Cd2TeSe (space group P-4m2) / MACE-MPA-0 (machine-learned potential) / Debye characteristic temperature from elastic data: 159.6 K
cubic ZnCd₃S₄ (space group P4̄3m) / GGA-PBE / Debye characteristic temperature from elastic data: 244.0 K
monoclinic MgSiO₃ (space group C2/m) / SevenNet-0 (machine-learned potential) / Debye characteristic temperature from elastic data: 719.4 K [lab value: MgSiO3 (Pbca): Debye temperature 732 K (single crystal, from elastic constants, mean sound speed from measured single-crystal elastic constants)]
tetragonal Al₄AsP₃O₁₆ (space group I4̄) / MACE-MPA-0+D3(BJ) (machine-learned potential) / Debye characteristic temperature from elastic data: 383.5 K
hexagonal TiMoGe₂ (space group P6̄m2) / GGA-PBE / Debye characteristic temperature from elastic data: 407.3 K
cubic In₄Sb₃As (space group P4̄3m) / GGA-PBE (remark: doubtful: the k-mesh, or the interpolation on it, may be too coarse) / Debye characteristic temperature from elastic data: 168.8 K
Li2TaNbO6 (space group R3) / r2SCAN meta-GGA / Debye characteristic temperature from elastic data: 545.7 K
orthorhombic Li₄GeS₄ (space group Cmcm) / SevenNet-0+D3(BJ) (machine-learned potential) / Debye characteristic temperature from elastic data: 301.9 K
monoclinic W₆Mo (space group C2/m) / GGA-PBEsol / Debye characteristic temperature from elastic data: 389.2 K
In2GaAl2P5 (space group Cm) / PET-OMat-S (machine-learned potential) / Debye characteristic temperature from elastic data: 385.9 K
Li2Zn2AsP (space group P-4m2) / PET-OMAD-S (machine-learned potential) / Debye characteristic temperature from elastic data: 430.0 K
RuPdZnPb (space group P4mm) / GGA-PBEsol / Debye characteristic temperature from elastic data: 246.3 K